[WC] Cd2HgS2Se (P3m1, trigonal), under 0.5 GPa (remark: doubtful: the gap is so narrow that the bands may be crossed or inverted): calculated band gap = 0.06 eV
[MACE-MPA-0 (machine-learned potential)] pyrite-type palladium diselenide, -0.5% (111) biaxial strain: volume = 20.3 Å³/atom; vs lab value: unstrained PdSe2 (Pbca): volume = 21.20 Å³/atom (diffraction)
[SevenNet-l3i5 (machine-learned potential)] ZnSiPAs (R3m, rhombohedral), -3% (0001) biaxial strain: energy relative to the unstrained cell = 12.00 meV/atom, mean in-plane stress, positive in tension = -3.143 GPa
[LAK] LiYAgP2 (Pmmm, orthorhombic): density of states within about 0.2 eV of the Fermi level = 0.288 states/eV per atom
[r²SCAN] In6AlGaSe8 (Amm2): density = 5.199 g/cm³, mean distance to the nearest neighbour = 2.615 Å, lattice constant a = 11.63 Å, lattice constant b = 11.92 Å, lattice constant c = 6.532 Å, mean distance from the Se site to its 2 nearest neighbours = 2.517 Å
[PET-OMat-S (machine-learned potential)] InAlSb2 (P-6m2): volume = 32.0 Å³/atom
[r²SCAN] Pd2Te2SeS (Pm, monoclinic): energy of formation = -0.31 eV/atom
[GGA-PBE] AgCu4Al5 (C2/m, monoclinic), uniaxial strain ∥ [010]: +3.6%, transverse dimensions constant: density of states within about 0.2 eV of the Fermi level = 0.230 states/eV per atom, energy relative to the unstrained cell = 10.50 meV/atom, uniaxial stress, positive in tension = 6.173 GPa
[GGA-PBEsol] WMoO6 (P4cc, tetragonal), -0.8% (001) biaxial strain: energy relative to the unstrained cell = 0.802 meV/atom, mean in-plane stress, positive in tension = -1.213 GPa
[GGA-PBEsol] Zr2Si4C3Ge3 (P3m1, trigonal): calculated band gap = 0.00 eV
[vdW-DF] HfZrTi2Si4 (Pmmm, orthorhombic), under 5 GPa: density of states within about 0.2 eV of the Fermi level = 0.525 states/eV per atom
[CHGNet 0.3.0+D3(BJ) (machine-learned potential)] W3MoSe8 (Pmm2, orthorhombic), -1% (010) biaxial strain: volume = 19.8 Å³/atom
[PET-OMat-S (machine-learned potential)] Pt2NCl (P-4m2, tetragonal), +0.8% (001) biaxial strain (remark: without LO-TO splitting): top optical phonon = 706 cm-1
[GW (G0W0@PBE)] indium(III) phosphide: calculated smallest direct gap = 1.374 eV; vs lab value: band gap = 1.42 eV (zincblende)
[r²SCAN] InGaAl2O6 (R3): calculated smallest direct gap = 3.567 eV
[LDA] InFeO3 (P63/mmc, hexagonal), +5.4% shear, axes [0001] and [11-20]: density of states within about 0.2 eV of the Fermi level = 0.657 states/eV per atom, spin polarisation near the Fermi level = -83.85 %, largest spin moment on one atom = 2.198 μB, energy relative to the unstrained cell = 9.192 meV/atom, shear stress = 5.010 GPa
[GGA-PBE] orthorhombic GeS (Pnma): calculated smallest direct gap = 1.138 eV; vs lab value: smallest direct gap = 1.6 eV (single crystal, room-temperature absorption)
[GGA-PBEsol] NbRuN2 (P-6, hexagonal): density of states within about 0.4 eV of the Fermi level = 0.632 states/eV per atom
[HSE06@PBE] K4CdP2 (R-3m), on the lattice of K4ZnP2: calculated band gap = 1.53 eV
[GGA-PBEsol] Ge3Si3C (Cm, monoclinic), under uniaxial strain of +1% in the [001] direction: lattice constant a = 12.30 Å, lattice constant b = 3.670 Å, lattice constant c = 11.29 Å, density = 4.116 g/cm³, mean distance to the nearest neighbour = 2.142 Å, shortest distance from Si to its first shell of neighbours = 1.920 Å
[MACE-MPA-0 (machine-learned potential)] HfNi2Sb (P63/mmc, hexagonal), -1.5% (11-20) biaxial strain: volume = 15.6 Å³/atom
[GGA-PBE] CsO3Cl (Pmn21, orthorhombic), +4.5% biaxial strain parallel to (100), zero out-of-plane strain: mean electron mass = 1.74 m_e
[r²SCAN] LaCeH6 (R-3m, rhombohedral): net moment = 0.13 μB/atom
[GFN1-xTB (tight binding)] Al4P3As (R3m, rhombohedral) (remark: without LO-TO splitting): top optical phonon = 423 cm-1